marcasite-type RuSb₂ in No. 58 / PBEsol / volume per atom 21.0 Å^3/atom [measured: volume = 21.05 Å³/atom (diffraction)]
BaMg in No. 51 / AM05 / density of states within about 0.4 eV of the Fermi energy 0.994 states/eV per atom
BaLaAuS₂Se in No. 63 / PBEsol / conduction-band effective mass 0.74 m_e
Pd₃PtS₈ in No. 164 / SevenNet-0 (machine-learned potential) (remark: doubtful: it includes the strain energy of another functional's geometry) / enthalpy of mixing ΔH_mix from the P3̄m1 end members PdS₂ and PtS₂ -3.716 meV atom⁻¹